Simulation summary

CoPt7Ge2 (Cm)
functional: r2SCAN+rVV10
mean atomic volume: 15.7 Å3/atom

Na4CuNCl2 (Immm)
functional: r2SCAN meta-GGA
mean atomic volume: 21.6 Å3/atom

W2AuPd3 (Pmm2), +1.6% uniaxial strain along [001]
functional: MS-PBEl
mean atomic volume: 15.2 Å3/atom

KIrTe2 (P-3m1)
functional: SevenNet-l3i5 (machine-learned potential)
mean atomic volume: 28.9 Å3/atom

Al8P3As4Sb (Pm)
functional: GFN1-xTB (tight binding)
mean atomic volume: 21.9 Å3/atom

In4S4TeSe (C2/m)
functional: DFT (PBEsol)
mean atomic volume: 25.7 Å3/atom

Mg2Ga2Se3Te2 (P-3m1)
functional: rev-vdW-DF2
mean atomic volume: 26.2 Å3/atom

B2NP (I-42d), (001)-plane biaxial strain: -3.6%
functional: DFT (PBEsol)
mean atomic volume: 8.1 Å3/atom

In2BNP2 (Cm)
functional: MACE-MPA-0 (machine-learned potential)
mean atomic volume: 17.3 Å3/atom

RbCdYBr5Cl (P1), under uniaxial strain of -1% in the [001] direction
functional: r2SCAN meta-GGA
mean atomic volume: 36.9 Å3/atom

GeTiO4 (P2/c)
functional: PET-OMAD-S (machine-learned potential)
mean atomic volume: 9.7 Å3/atom

Pb2CdSn2S5 (R-3m), (0001)-plane biaxial strain: -0.75%
functional: WC
mean atomic volume: 24.0 Å3/atom

Zr3TiAg2Cu2 (I4mm)
functional: DFT (PBEsol)
mean atomic volume: 17.4 Å3/atom

niobium(V) oxide (C2/m), under uniaxial strain of +0.8% in the [100] direction
functional: r2SCAN meta-GGA
mean atomic volume: 17.5 Å3/atom
experiment: unstrained Nb2O5 (C2/m): volume 14.64 Å³/atom (diffraction)

Zr3Co4Zn (R-3m)
functional: MACE-MPA-0 (machine-learned potential)
mean atomic volume: 15.0 Å3/atom

Ni4GeSi (P4/mmm)
functional: HSE06 hybrid DFT
mean atomic volume: 12.6 Å3/atom

Na3TaS2Se2 (Fmm2)
functional: vdW-DF2
mean atomic volume: 26.5 Å3/atom

anatase hafnia (I41/amd)
functional: BEEF-vdW
mean atomic volume: 14.2 Å3/atom
experiment: HfO2 (P21/c): volume 11.53 Å³/atom (diffraction)

Ge6S2Se3Te (P2/m)
functional: r2SCAN+rVV10
mean atomic volume: 21.7 Å3/atom

Sn2GePb2 (R-3m)
functional: HISS
mean atomic volume: 34.2 Å3/atom

In3Al3NP5 (P3m1), pressure: 4.5 GPa
functional: HSE06 hybrid DFT
mean atomic volume: 20.2 Å3/atom

SrZrPd2 (P4/mmm), (001)-plane biaxial strain: -0.5%
functional: PET-OMAD-S (machine-learned potential)
mean atomic volume: 21.2 Å3/atom

TaVGa2 (Amm2), (001)-plane biaxial strain: +1.6%
functional: MS-PBEl
mean atomic volume: 15.6 Å3/atom

IrPdCuGa (F-43m), -2% biaxial strain in the (001) plane
functional: r2SCAN meta-GGA
mean atomic volume: 13.3 Å3/atom

rhombohedral LAO (R-3c), (10-10)-plane biaxial strain: +2.4%
functional: PET-MAD-S 1.6 (machine-learned potential)
mean atomic volume: 11.2 Å3/atom
experiment: unstrained LaAlO3 (R-3c): volume 10.85 Å³/atom (diffraction)

SrCuP (P-6m2)
functional: MS-PBEl
mean atomic volume: 21.2 Å3/atom

Ga3AlP2As2 (R3m)
functional: HSE06 hybrid DFT
mean atomic volume: 21.7 Å3/atom

InAlB2N4 (Pm), -2.25% uniaxial strain along [001]
functional: PET-MAD-S 1.6 (machine-learned potential)
mean atomic volume: 8.9 Å3/atom

Sr2CuAgP2 (P-6m2)
functional: r2SCAN-L
mean atomic volume: 22.2 Å3/atom

LaAu2GeSi (I4mm)
functional: WC
mean atomic volume: 19.8 Å3/atom

MoRu3 (Pmmn)
functional: r2SCAN meta-GGA
mean atomic volume: 14.0 Å3/atom

VCrNi8 (P4/m)
functional: r2SCAN meta-GGA
mean atomic volume: 10.6 Å3/atom